Simulation summary

- IrSbSe (P2_1/c): DFT (LDA) (remark: doubtful: the gap is so narrow that the bands may be crossed or inverted) calculated direct band gap 0.733 eV
- barium calcium tantalum sulfide Ba2CaTaS6 (C2/m): WC (remark: doubtful: it includes the strain energy of another functional's geometry) ΔHf -1.8 eV per atom
- Mn-Ni compound Mn7Ni (I4/mmm): DFT (r2SCAN) (remark: not the ground state; doubtful) ΔHf 0.5 eV per atom
- zirconium iron cobalt boride Zr2Fe8Co13B6 (Fm-3m): DFT (PBE) magnetic moment per atom 1.0 Bohr magnetons per atom
- Fe-Co-Pd compound Fe5CoPd4 (Cmmm): SevenNet-l3i5 (machine-learned potential) atomic volume 13 Å³/atom
- VPd5 (Cmmm): DFT (r2SCAN) average DOS within approximately ±0.2 eV of the Fermi level 0.994 states/eV per atom, spin polarisation in the vicinity of the Fermi level 49.71 %, largest single-site spin moment (m_max) 1.605 μ_B
- NbWPt2Te8 (Pmm2): r²SCAN+rVV10 ΔHf -0.2 eV per atom
- strontium manganese iron oxide Sr3MnFeO7 (Cmmm): hybrid DFT (HSE06) average DOS within approximately ±0.4 eV of the Fermi level 0.076 states/eV per atom, spin polarisation in the vicinity of the Fermi level 96.86 %, largest single-site spin moment (m_max) 3.568 μ_B
- Y4FeRuCo2 (Pm), +1.5% biaxial strain in the (010) plane: MGGAC magnetic moment per atom 0.4 Bohr magnetons per atom
- barium cobalt platinum nitride Ba2CoPtN (P4/mmm), cell parameters taken from Ca2CoPtN: revTPSS (remark: doubtful) largest single-site spin moment (m_max) 0.004 μ_B
- chromium cobalt telluride CrCo2Te4 (C2/m), cell parameters taken from CrRh2Te4: hybrid DFT (HSE06) magnetic moment per atom 0.6 Bohr magnetons per atom
- sodium zinc fluoride (R3c): PET-MAD-S 1.6 (machine-learned potential) ΔHf -2.8 eV per atom [experiment: NaZnF3 (Pnma): formation enthalpy = -1344 kJ/mol (powder, 298 K, solution calorimetry in nitric acid)]
- Mo-Os compound MoOs3 (Pmmn), ε_biax = -0.75% in the (100) plane: HSE12s calculated VBM–CBM gap 0.0 eV
- Mn-Ni-Ga compound MnNi6Ga (P4/mmm), under uniaxial strain of -2.4% in the [001] direction: PBEsol+DMFT calculated VBM–CBM gap 0.0 eV
- Al5Sb3Se3 (Pmm2): r²SCAN+D4 calculated VBM–CBM gap 1.1 eV
- Sr4As2ClBr (P-1), P2/m order: MACE-MPA-0 (machine-learned potential) atomic volume 33 Å³/atom
- Ru-Ga compound Ru8Ga (I4/mmm): DFT (PBEsol) (remark: without LO-TO splitting) ω_max(Γ) 256 cm^-1
- CrSO4 (C2/c): WC magnetic moment per atom 0.7 Bohr magnetons per atom
- Xe (P63/mmc), at 4.5 GPa: DFT (LDA) calculated direct band gap 6.278 eV [experiment: Xe (Fm-3m) at ambient pressure: band gap = 9.3 eV (6 K, Wannier fit to the exciton series in reflectivity)]
- ZrNa2SeO6 (R-3), cell parameters taken from Na2ZrTeO6: DFT (r2SCAN) calculated direct band gap 1.807 eV
- CuPtPTe2 (Cmc2_1): PET-OMat-S (machine-learned potential) atomic volume 22 Å³/atom
- Ta2PdNi3Al2 (P3m1): hybrid DFT (HSE06) (remark: doubtful: it includes the strain energy of another functional's geometry) ΔHf -0.5 eV per atom
- Hf6Zn7 (R-3m): MACE-MPA-0 (machine-learned potential) arithmetic mean of the Voigt and Reuss shear moduli 50.05 GPa, Young's modulus (Voigt–Reuss–Hill average) 129.7 GPa, elastic stiffness constant C11 175.5 GPa, elastic stiffness constant C12 70.96 GPa, elastic stiffness constant C13 74.06 GPa, elastic stiffness constant C33 162.9 GPa
- Mg-La-Co-Au compound MgLa2CoAu (P4/mmm): MACE-MPA-0 (machine-learned potential) (remark: without LO-TO splitting) ω_max(Γ) 373 cm^-1